DFT results

- V₂OS₂ (I4/mmm, #139): r2SCAN+D4 largest atomic moment 1.24 μB, magnetisation 0.00 T, size of the spin polarisation at Fermi level 0.00 %, lead of parallel spins over the best other order -29 meV per magnetic atom
- barium ruthenium oxide (BaRu₂O₅) (Cmmm, #65): DFT (r2SCAN) calculated least direct gap 0.30 eV
- zinc silicate phase III (310): DFT-PBEsol surface energy 0.8 J/m²
- NaNiF₃ (sodium nickel fluoride) (Pnma, #62), transition: Néel: r2SCAN linear response mean-field Néel temperature by linear response 257 K, Curie-Weiss temperature by linear response -257 K, magnon bandwidth by linear response 70 meV, magnon speed by linear response 23.9 km/s; vs experimental value: Curie-Weiss temperature = -280 K (orthorhombic)
- lithium tantalum niobium nitride (LiTaNb₂N₄) (Pnnm, #58), (121) surface plane: DFT (r2SCAN) work function 4.1 eV
- sodium terbium hafnium oxide (Na₃TbHfO₅) (C2/m, #12): DFT (r2SCAN) (remark: 4f levels left out) calculated band gap 4.8 eV
- Mn₂Cu intermetallic (Fmmm, #69): DFT (r2SCAN) largest atomic moment 3.69 μB, magnetisation 0.00 T, size of the spin polarisation at Fermi level 0.00 %, lead of parallel spins over the best other order -170 meV per magnetic atom
- vanadium tungsten carbide (VWC₂) (P6₃/mmc, #194), ISPIN = 1: DFT (r2SCAN) density 11.17 g/cm³, cohesive energy 7.19 eV/atom, states at Fermi level 0.743 per eV per atom
- Sc₂SeS₂ (Fddd, #70): r2SCAN+rVV10 bulk modulus 62 GPa
- titanium ruthenium gallium germanide (Ti₃RuGa₂Ge₃) (P4̄2₁m, #113): DFT (r2SCAN) (remark: the magnetic order is undecided) largest atomic moment 0.38 μB, magnetisation 0.05 T, size of the spin polarisation at Fermi level 15 %, lead of parallel spins over the best other order 1 meV per magnetic atom
- TcOsSb4 (P2/m), (10-1) surface: DFT (r2SCAN) surface energy 1.0 J/m²
- tantalum iron silicide (TaFeSi) (Ama2, #40): DFT (r2SCAN) magnetic moment 0.0 μB per atom
- manganese zinc gallium phosphide (MnZn₂Ga₂P₄) (P4̄2₁m, #113): r2SCAN+rVV10 magnetic moment 0.0 μB per atom
- aluminum bismuth phosphide (Al₅BiP₄) (Pna2₁, #33): r2SCAN+rVV10 volume 22 Å³ per atom
- Fe7Al8 (P4/mmm): DFT (r2SCAN) calculated band gap 0.0 eV
- magnesium iridium oxide (MgIrO₄) (Pnc2, #30): DFT (r2SCAN) volume 11 Å³ per atom
- lithium strontium copper oxide (LiSrCuO₂) (P4₁22, #91): DFT (r2SCAN) calculated least direct gap 2.86 eV
- cobalt palladium telluride (CoPd₅Te₄) (I222, #23): DFT (r2SCAN) largest atomic moment 1.14 μB, magnetisation 0.06 T, size of the spin polarisation at Fermi level 20 %, lead of parallel spins over the best other order 27 meV per magnetic atom
- tungsten iron germanide (WFe₃Ge₄) (R3, #146): r2SCAN+rVV10 formation energy 0.1 eV per atom
- NiV2O5 (Amm2): r2SCAN+U volume 11 Å³ per atom
- strontium nickel zinc antimonide (Sr₃NiZn₂Sb₄) (P1̄, #2): DFT (r2SCAN) formation energy -0.8 eV per atom
- zirconium niobium molybdenum sulfide (ZrNbMoS₅) (P3, #143): r2SCAN+rVV10 formation energy -1.3 eV per atom
- sodium magnesium tungsten oxide (Na₄MgWO₆) (C2, #5): r2SCAN+rVV10 magnetic moment 0.0 μB per atom
- zinc beryllium selenide (ZnBe₂Se₃) (C2, #5): r2SCAN+rVV10 formation energy -0.9 eV per atom
- NiAs₂S₄ (C2/m, #12): r2SCAN+rVV10 calculated least direct gap 0.76 eV
- AlGe3N5 (P63/mmc): DFT (r2SCAN) density 4.76 g/cm³, energy above competing phases 196 meV/atom, cohesive energy 4.65 eV/atom
- MnS₂ (manganese disulfide) (P4₂/nmc, #137), double counting: fixed, bands: r2scan, kelvin: 300: r2SCAN+DMFT at 300 K with a fixed double counting magnetic ions' share of the states at the poorer edge of the gap by DMFT, taken as 0 if there is no gap or a wide band sets it 0.00 %
- spinel MgSc2Se4 (Fd-3m): an optimally tuned hybrid with spin-orbit coupling calculated band gap 2.5 eV; vs experimental value: band gap = 2.3 eV (powder, optical absorption)
- CuMg₃SbF₅ (Pmn2₁, #31): r2SCAN+rVV10 density 4.53 g/cm³, cohesive energy 4.57 eV/atom, states at Fermi level 0.044 per eV per atom
- Tl₂O (thallium(I) oxide) (P3̄m1, #164): r2SCAN+rVV10 formation energy -0.7 eV per atom; vs experimental value: Tl2O (R-3m): formation enthalpy = -42.8 kcal/mol
- Zn₂GeN₂ (C2/m, #12): DFT (r2SCAN) volume 12 Å³ per atom
- strontium iron oxide (Sr₃Fe₄O₉) (Im3̄, #204), (211) surface plane: r2SCAN+U (remark: may be polar) surface energy 1.1 J/m²